First-principles data

DFT (PBEsol) predicts that rhombohedral ordered Mg0.6Zn0.4O (R-3m) (uniaxial [0001] strain of +1.5%) has an average volume per atom of 10 Å³/atom.
DFT (PBE) predicts that a 2D sheet of Cl2Zn (+2% equibiaxial in-plane strain) (remark: without LO-TO splitting) has a top zone-centre optical mode of 256 1/cm.
EAM (force field) gives hexagonal CuTi (P-6m2) (under biaxial strain of -2.4% in the (0001) plane) (remark: doubtful: it relaxed to a cell whose proportions differ from the given one's by over 8%) a frequency of the lowest Γ-point optical mode (negative values denote imaginary frequencies) of 106.0 1/cm.
DFT (PBE) predicts that a 2D sheet of Ge4SSeTe2 (+1% equibiaxial in-plane strain) (remark: doubtful) has a conduction band minimum below the vacuum level of 3.9 eV.
PET-OMAD-S (machine-learned potential) gives monoclinic AgAl3Cu2O6 (C2/m) (under biaxial strain of -0.5% in the (001) plane) an average volume per atom of 10 Å³/atom.
PET-MAD-S 1.6 (machine-learned potential) predicts that MoP (P-6m2) (-1.6% biaxial strain in the (0001) plane) has a frequency of the lowest Γ-point optical mode (negative values denote imaginary frequencies) of 346.9 1/cm.
DFT (PBEsol) predicts that orthorhombic ordered Hf0.25Ti0.75O2 (Pmmm) (uniaxial [010] strain of +1.6%) has an average volume per atom of 11 Å³/atom.
r2SCAN+D4 gives rhombohedral ordered InP0.5As0.5 (R3m) a formation energy per atom of -0.4 eV/atom.
In the lab, unstrained TlBr (Pm-3m) shows an electron mass of 0.52 m_e (polaron mass, low temperature, cyclotron resonance). DFT (PBE) predicts that rock-salt TlBr (Fm-3m) (on the lattice of TlI) has an average electron effective mass of 0.40 mₑ.
PBEsol+U gives EuCd2Sb2 (P-3m1) (at 6 GPa) a maximum site-projected spin moment of 6.743 μ_B.
DFT-LDA gives a sheet of CdF2 (+2% biaxial strain in its plane) an average electron effective mass of 0.53 mₑ.
SevenNet-l3i5 (machine-learned potential) gives Mg2TiSiO6 (Cm) a formation energy per atom of -2.8 eV/atom.
PET-MAD-S 1.6 (machine-learned potential) gives cubic GaKMg2 (F-43m) a frequency of the lowest Γ-point optical mode (negative values denote imaginary frequencies) of 79.05 1/cm.
As measured, MnCo2Si (Fm-3m) has an ordered moment of 3.57 μB (Heusler, for Mn). vdW-DF-cx predicts that Heusler MnCo2Si (Fm-3m) has a near-Fermi-level density of states (DOS, window half-width ≈ 0.2 eV) of 0.305 states/eV per atom, a Fermi velocity averaged over the Fermi surface of 5.138 10⁵ m/s, a near-E_F spin polarization of 96.63 % and a maximum site-projected spin moment of 2.938 μ_B.
Buckingham (force field) gives anatase O2Ti (I41/amd) (sheared by +1.5% between the [110] and [001] axes) (remark: doubtful: the cell isn't fully relaxed) a strain-induced change in total energy of 0.229 meV/atom and a shear stress component of 0.200 GPa.
Experimentally, HfGeTe4 (Cmc21) has a = 3.979, b = 15.953, c = 10.973 Å (290 K, diffraction, on the paper's own axes) and a density of 7.35 g/cm³ (orthorhombic, 113 K, X-ray density). PBE+D3(BJ) predicts that HfGeTe4 (Cmc21) has a unit-cell parameter a of 3.961 Å, a b-axis lattice constant of 15.60 Å, a lattice parameter c of 10.88 Å, a mass density of 7.527 g/cc, a mean nearest-neighbour distance of 2.739 Å and a shortest Hf nearest-neighbour distance of 2.799 Å.